First-principles data

MACE-MPA-0+D3(BJ) (machine-learned potential) run on Janus SSeSn [P3m1], sheet, 1 layer finished: energy of cleavage = 0.36 J/m²
r²SCAN run on Li2ScTa [Pmm2] finished: near-Fermi-level density of states (DOS, window half-width ≈ 0.4 eV) = 0.703 states/eV per atom
PBEsol run on MnP, (100) film, about 10 Å thick, with Te for the outermost P finished: net magnetic moment μ = 1.00 μ_B/atom
MACE-MPA-0+D3(BJ) (machine-learned potential) run on CdZnCl4 [C2/m] finished: G_VRH = 11.55 GPa, Young's modulus E in the Hill approximation = 29.76 GPa
PBEsol+D3(BJ) run on Mg5O6Zn [C2/m], neutral magnesium vacancy (site 2 of 3), 36-atom cell, from the pure elements (remark: doubtful: it includes the strain energy of another functional's geometry) finished: E_f = 8.65 eV
PET-OMAD-S (machine-learned potential) run on AuPdSn8 [C222] finished: bulk modulus = 61 GPa
PBE run on SnSi3O8 [C2], neutral Cu interstitial, 24-atom cell finished: greatest distance moved by any host atom = 0.834 Å
LDA run on platinum disulfide [P-3m1], sheet, 4 layers finished: energy of cleavage = 0.34 J/m²
PBEsol run on FeB-type HfSi [Pnma], (100) surface, 6.8 Å film finished: work function = 2.95 eV
PBEsol run on Pd, (10-10) film, about 9 Å thick, with Co for the outermost Pd finished: average nearest-neighbor distance ⟨dNN⟩ = 2.509 Å, geometric thickness (center to center of the outermost atoms) = 6.607 Å, nearest-neighbour distance from a substitution site to the rest of the slab = 2.509 Å
AM05 run on ClCu2N2Sc [P-6m2], (11-20) surface plane, 4.8 Å film finished: near-Fermi-level density of states (DOS, window half-width ≈ 0.2 eV) = 0.769 states/eV per atom
LDA run on ilmenite-type magnesium metagermanate [R-3], (11-20) surface plane, 5.0 Å film finished: calculated min. direct gap = 2.663 eV [experiment: bulk MgGeO3 (Pbca): optical gap = 5.68 eV (polycrystal, 295 K, diffuse reflectance)]
LDA run on CuH2 [P42/mnm] finished: volume = 7.0 A^3/atom
r²SCAN run on C5Mo3Ta2 [P-6m2], oxygen atom occupying a carbon lattice site (site 3 of 3), 20% O finished: near-Fermi-level density of states (DOS, window half-width ≈ 0.4 eV) = 0.430 states/eV per atom
LDA run on Co3Ir2 [Immm] finished: near-Fermi-level density of states (DOS, window half-width ≈ 0.2 eV) = 1.350 states/eV per atom, degree of spin polarisation around EF = -23.58 %, maximum local spin moment = 1.517 μ_B
PBEsol run on ordered Si0.5Sn0.5 [P3m1] finished: volume = 26.9 A^3/atom
PBE run on β-brass (CuZn), (110) surface plane, 6.3 Å film finished: work function = 4.64 eV
PBEsol run on ordered MgS0.8Se0.2 [R3m], (11-20) surface plane, 6.0 Å film finished: conduction band minimum below the vacuum level = 3.12 eV
LDA run on HfN3TiV [P3m1], oxygen atom occupying a nitrogen lattice site (next to 3 Hf and 3 Ti), 16.7% O finished: near-Fermi-level density of states (DOS, window half-width ≈ 0.4 eV) = 0.528 states/eV per atom
r²SCAN+D3(BJ) run on SiH [P-3m1], sheet, 1 layer finished: VBM depth below vacuum = 5.28 eV
HSE06@PBE run on ordered W0.75Mo0.25O3 [P4mm] finished: calculated width of the largest electronic gap close to EF = 1.790 eV, calculated highest occupied to lowest unoccupied eigenvalue gap = 1.790 eV
PBE run on SbZr, (001) film, about 8 Å thick, with As for the outermost Sb finished: near-Fermi-level density of states (DOS, window half-width ≈ 0.2 eV) = 0.577 states/eV per atom
MS2 run on BC2N [P2221] (remark: doubtful: it includes the strain energy of another functional's geometry) finished: formation energy = -0.21 eV/atom
r²SCAN+rVV10 run on MgZnSiO4 [Imma], Li substituting for Zn, 1 in 4 (remark: doubtful: the moment doesn't fit the electron count, so bands are partly filled on this k-mesh) finished: total magnetic moment per cell = 0.820 μ_B, maximum local spin moment = 0.088 μ_B
LDA run on ordered Ba0.5Sr0.5ZrO3 [I-42m] finished: calculated bandgap energy = 3.49 eV
PBE run on AlCu3In2O6 [C2/m] (remark: doubtful) finished: relative permittivity εr (electronic contribution, averaged over directions) = 5.420
rSCAN run on Bi3Sr4 [I-43d] (remark: doubtful) finished: near-Fermi-level density of states (DOS, window half-width ≈ 0.4 eV) = 0.522 states/eV per atom
HSE06@PBE run on Cl4H2Mg3 [I4/mmm], (100) surface plane, 14.6 Å film finished: calculated bandgap energy = 5.22 eV
PBE run on S2Se2SnZr, neutral sulfur vacancy in a sheet, 36-atom cell finished: work function = 5.45 eV
PBE+D3 run on wurtzite InP [P63mc], (10-10) surface, 10.7 Å film finished: VBM depth below vacuum = 5.02 eV [experiment: InP (F-43m): ionisation energy = 5.7 eV (photoemission threshold)]
PBE run on molybdenum mononitride [P63/mmc], (10-10) surface plane, 5.0 Å film finished: surface energy per unit area = 1.81 J/m²
AM05 run on B2BrLaO4 [P-1] finished: calculated bandgap energy = 3.49 eV